r²SCAN gives antifluorite Be$_{2}$C a bulk modulus B of 207 GPa.

revPBE+D3 predicts that B1 RbCl has an E$_{f}$ of -2.13 eV atom⁻¹. Experimentally, it has a formation enthalpy of -435.4 kJ/mol (298 K).

PBE0 predicts that K$_{3}$NaSn$_{3}$Se$_{8}$ (space group P4/nbm) has an a of 8.308 Å and a cell parameter along the c axis of 13.807 Å.

MACE-MPA-0 (a learned potential that was trained on PBE), at its own relaxed structure and not DFT's predicts that C15 LaIr$_{2}$ has a cell volume per atom of 19.4 Å³ per atom. In experiments on it, the volume is 18.92 Å³/atom (diffraction).